{"compound": "hexagonal Ge2Bi2Te5", "space_group": "P-3m1", "system": "-2.4% biaxial strain in the (0001) plane, other dimensions held", "method": "r²SCAN", "hole conductivity effective mass (directional harmonic mean) [m₀]": 0.077}
{"compound": "MgCoC4N4Se4", "space_group": "I-4", "method": "HSE", "remark": "doubtful", "hole conductivity effective mass (directional harmonic mean) [m₀]": 6.447}
{"compound": "IrRh5Al8", "space_group": "P2/m", "method": "PET-OMat-S (machine-learned potential)", "mean atomic volume [Å^3/atom]": 15.0}
{"compound": "Rh7Co", "space_group": "Fm-3m", "method": "PET-OMat-S (machine-learned potential)", "remark": "not the ground state", "E_f [eV per atom]": 0.03}
{"compound": "FeCo3Ni3", "space_group": "P63/m", "system": "-2.4% biaxial strain in the (0001) plane", "method": "GGA-PBEsol", "net spin moment [μB/atom]": 1.32}
{"compound": "Hf2TaV3C4", "space_group": "P-3m1", "system": "constrained to the Ti2TaV3C4 lattice", "method": "r²SCAN", "net spin moment [μB/atom]": 0.23}
{"compound": "NbAgSi2", "space_group": "P4/nmm", "method": "LDA", "remark": "doubtful: it includes the strain energy of another functional's geometry", "E_f [eV per atom]": -0.31}
{"compound": "CoNi7", "space_group": "Fm-3m", "system": "ε_biax = -1.5% in the (001) plane, all other strains zero", "method": "LDA", "net spin moment [μB/atom]": 0.73}
{"compound": "Pb2TiSnO6", "space_group": "Fm-3m", "method": "MACE-MPA-0 (machine-learned potential)", "mean atomic volume [Å^3/atom]": 13.3}
{"compound": "V5S4", "space_group": "I4/m", "system": "+1% strain along the [001] axis, no transverse cell relaxation", "method": "GGA-PBEsol", "average DOS within approximately ±0.2 eV of the Fermi level [states/eV per atom]": 0.639, "E_strain [meV atom⁻¹]": 1.062, "applied uniaxial stress (σ > 0 for tension) [GPa]": 2.689}
{"compound": "V2Se3SH2", "space_group": "R3m", "method": "HSE06+D3", "D_calc [g/cm^3]": 5.364, "average nearest-neighbor distance [Å]": 2.136, "length of lattice vector a [Å]": 6.351, "c-axis lattice parameter [Å]": 19.83}
{"compound": "K3SbO4", "space_group": "Imm2", "method": "PBEsol+D3", "effective mass of electrons [m₀]": 0.49}
{"compound": "Rh3NiAl6", "space_group": "Amm2", "system": "under an applied pressure of 4 GPa", "method": "BEEF-vdW", "average DOS within approximately ±0.2 eV of the Fermi level [states/eV per atom]": 0.443}
{"compound": "Cd4Bi2O", "space_group": "I4/mmm", "method": "MACE-MPA-0 (machine-learned potential)", "elastic stiffness constant C11 [GPa]": 78.14, "elastic stiffness constant C12 [GPa]": 50.94, "elastic stiffness constant C13 [GPa]": 54.41, "elastic stiffness constant C33 [GPa]": 104.9, "elastic stiffness constant C44 [GPa]": 0.07}
{"compound": "SnZn7S7Se", "space_group": "P3m1", "method": "r²SCAN", "mean atomic volume [Å^3/atom]": 21.1}
{"compound": "Hf2NbAl", "space_group": "Cmcm", "system": "uniaxial strain ∥ [001]: -2%", "method": "GGA-PBEsol", "average DOS within approximately ±0.2 eV of the Fermi level [states/eV per atom]": 0.801, "E_strain [meV atom⁻¹]": 3.710, "applied uniaxial stress (σ > 0 for tension) [GPa]": -3.201}
{"compound": "Pd3Zn2In", "space_group": "P4/mmm", "system": "uniaxial strain ∥ [100]: -3.6%", "method": "GGA-PBEsol", "average DOS within approximately ±0.2 eV of the Fermi level [states/eV per atom]": 0.299, "E_strain [meV atom⁻¹]": 0.883, "applied uniaxial stress (σ > 0 for tension) [GPa]": -1.799}
{"compound": "AgCo4Ni3", "space_group": "P3m1", "system": "(0001) plane strained biaxially by -0.75%", "method": "EAM (force field)", "E_strain [meV atom⁻¹]": 1.259, "average in-plane stress (tensile positive) [GPa]": -2.296}
{"compound": "C24H12B2N4S4", "space_group": "P-1", "system": "under an applied pressure of 1 GPa", "method": "HSE06+D3(BJ)", "remark": "without LO-TO splitting", "top zone-centre optical mode [1/cm]": 3248}
{"compound": "Mn2Pd4InAs", "space_group": "R-3m", "system": "constrained to the Mn2Pd4InSb lattice", "method": "HSE", "net spin moment [μB/atom]": 1.17}
{"compound": "TaAg5", "space_group": "P4/mmm", "method": "GGA-PBEsol", "average DOS within approximately ±0.2 eV of the Fermi level [states/eV per atom]": 0.556}
{"compound": "Ba3CaSn2O9", "space_group": "P-3m1", "system": "(10-10) plane strained biaxially by -2%", "method": "vdW-DF2", "mean atomic volume [Å^3/atom]": 16.1}
{"compound": "C13H16Ru", "space_group": "P-1", "system": "under an applied pressure of 6 GPa", "method": "rVV10", "mean atomic volume [Å^3/atom]": 6.9, "experimental value": "C13H16Ru (P-1) at ambient pressure: volume = 8.54 Å³/atom (100 K, diffraction)"}
{"compound": "C22H14N2", "space_group": "P21/c", "system": "under an applied pressure of 4 GPa", "method": "r²SCAN+D3(BJ)", "effective mass of electrons [m₀]": 1.14}
{"compound": "PbSb2O6", "space_group": "P-31m", "system": "at 2.5 GPa", "method": "r²SCAN", "length of lattice vector a [Å]": 5.300, "c-axis lattice parameter [Å]": 5.307, "D_calc [g/cm^3]": 7.030, "average nearest-neighbor distance [Å]": 2.053, "minimum first-shell distance around Pb [Å]": 2.539, "longest Pb bond length in the first coordination shell [Å]": 2.539, "experimental value": "PbSb2O6 (P-31m) at ambient pressure: a = 5.295, c = 5.372 Å (single crystal, single-crystal X-ray diffraction)"}
{"compound": "ordered Hg0.5Zn0.5Se", "space_group": "Cm", "system": "Cm atomic arrangement with 54% mixed pairs", "method": "PET-OMAD-S (machine-learned potential)", "Voigt–Reuss–Hill shear modulus [GPa]": 19.28, "Young's modulus E in the Hill approximation [GPa]": 51.79, "maximum zone-centre vibrational frequency of the computational cell [1/cm]": 216.1, "E − E(Cm order, 58% unlike pairs) [meV atom⁻¹]": 9.172, "Voigt-Reuss-Hill Poisson ratio ν_VRH": 0.343, "polycrystalline longitudinal sound velocity [km s⁻¹]": 3.414}
{"compound": "Hf2V3Rh", "space_group": "R-3m", "system": "(0001) plane strained biaxially by +0.5%", "method": "HSE", "mean atomic volume [Å^3/atom]": 16.1}
{"compound": "MnGaNO", "space_group": "Pca21", "system": "constrained to the ZnGaNO lattice", "method": "GGA-PBEsol", "energy at which optical absorption first reaches 10 per micrometre [eV]": 3.462, "refractive index n (λ = 589 nm)": 2.455, "refractive index n (λ = 193 nm)": 2.197, "optical extinction coefficient at a wavelength of 193 nm": 1.238}
{"compound": "FeCoNi2B4", "space_group": "Pm", "system": "uniaxial strain ∥ [100]: +3%", "method": "LDA", "average DOS within approximately ±0.2 eV of the Fermi level [states/eV per atom]": 0.466}
{"compound": "MnRh2Ga4", "space_group": "P4/mmm", "method": "LDA", "average DOS within approximately ±0.4 eV of the Fermi level [states/eV per atom]": 0.541, "max. atomic spin moment m_s [μB]": 2.071}
{"compound": "Cs2BaCd2S4", "space_group": "C2/m", "method": "r²SCAN", "remark": "doubtful", "hole conductivity effective mass (directional harmonic mean) [m₀]": 1.670}
{"compound": "BaSrCl4", "space_group": "P4/mmm", "system": "+0.8% biaxial strain in the (110) plane", "method": "LDA", "calculated minimum direct band gap [eV]": 5.306}